{"compound": "Pt4VMnTa2", "space_group": "Cmmm, #65", "method": "PBEsol+SOC", "magnetic moment [μB/atom]": 0.28}
{"compound": "IrAgNiCo", "space_group": "Pmm2, #25", "method": "DFT (PBEsol)", "magnetic moment [μB/atom]": 0.65}
{"compound": "MoNbSeTe3", "space_group": "P3m1, #156", "system": "biaxial ε∥ = +3%, (0001) plane", "method": "N12-SX", "magnetic moment [μB/atom]": 0.09}
{"compound": "AlCo2Mn", "space_group": "Fm-3m, #225", "experimental value": "saturation moment per atom 0.99 μB (polycrystal, 5 K, SQUID magnetometry)", "method": "DFT-LDA", "magnetic moment [μB/atom]": 1.00}
{"compound": "BaNiZnBr6", "space_group": "P312", "method": "DFT (PBEsol)", "magnetic moment [μB/atom]": 0.22}
{"compound": "ordered Co5Si0.5Ge0.5", "space_group": "Imm2, #44", "method": "r2SCAN meta-GGA", "magnetic moment [μB/atom]": 1.40}
{"compound": "InCu2Co", "space_group": "P4/mmm, #123", "system": "lattice parameters set to PdCu2In values", "method": "TASK", "magnetic moment [μB/atom]": 0.46}
{"compound": "MoMn2", "space_group": "I4/mmm, #139", "method": "r2SCAN+rVV10", "remark": "doubtful", "magnetic moment [μB/atom]": 1.64}
{"compound": "DyNaS2", "space_group": "R-3m, #166", "system": "biaxial ε∥ = -2%, (11-20) plane", "method": "r2SCAN+SOC", "magnetic moment [μB/atom]": 1.24}
{"compound": "Au5Cr", "space_group": "Cmmm, #65", "method": "PBEsol+SOC", "magnetic moment [μB/atom]": 0.00}
{"compound": "Co2ZrCa", "space_group": "P4/mmm, #123", "method": "DFT-LDA", "magnetic moment [μB/atom]": 0.00}
{"compound": "Ni3W", "space_group": "Pm-3m, #221", "method": "r2SCAN meta-GGA", "magnetic moment [μB/atom]": 0.49}
{"compound": "CrAuS2", "space_group": "R-3m, #166", "system": "biaxial ε∥ = +1%, (10-10) plane", "method": "HSE06 hybrid DFT", "magnetic moment [μB/atom]": 0.00}
{"compound": "L12 Ni3Mn", "system": "ε_biax = +1.6% in the (001) plane, all other strains zero", "experimental value": "unstrained Ni3Mn (Cu3Au type, Pm-3m): saturation moment per atom 1.1 μB (0 K, ordered)", "method": "DFT (PBEsol)", "magnetic moment [μB/atom]": 1.18}
{"compound": "Pt9NiMn2", "space_group": "P-3m1, #164", "method": "r2SCAN meta-GGA", "magnetic moment [μB/atom]": 0.91}
{"compound": "β-FeB", "experimental value": "saturation moment per atom 0.56 μB (FeB type, bulk magnetic measurements)", "method": "PBEsol+SOC", "magnetic moment [μB/atom]": 0.60}
{"compound": "CaEu3Sn8", "space_group": "P-3m1", "method": "DFT (PBEsol)", "magnetic moment [μB/atom]": 1.75}
{"compound": "VTe2", "space_group": "P-6m2, #187", "system": "biaxial ε∥ = +2%, (0001) plane", "method": "rev-vdW-DF2+U+SOC", "magnetic moment [μB/atom]": 0.45}
{"compound": "Fe3Sr2O5", "space_group": "Cmmm, #65", "method": "PBEsol+SOC", "magnetic moment [μB/atom]": 0.99}
{"compound": "corundum-type V2O3", "system": "uniaxially strained by +2.4% along [0001], zero transverse strain", "method": "HSE06 hybrid DFT", "magnetic moment [μB/atom]": 0.80}
{"compound": "Co5Hf", "space_group": "Cmmm, #65", "method": "r2SCAN meta-GGA", "magnetic moment [μB/atom]": 1.15}
{"compound": "spinel Ga2CuO4", "method": "r2SCAN meta-GGA", "magnetic moment [μB/atom]": 0.14}
{"compound": "MnSeF", "space_group": "P3m1, #156", "system": "+0.75% shear, axes [11-20] and [1-100]", "method": "rVV10", "magnetic moment [μB/atom]": 1.33}
{"compound": "CuAl2-type FeGe2", "system": "under an applied pressure of 9 GPa", "method": "rMGGAC", "magnetic moment [μB/atom]": 0.49}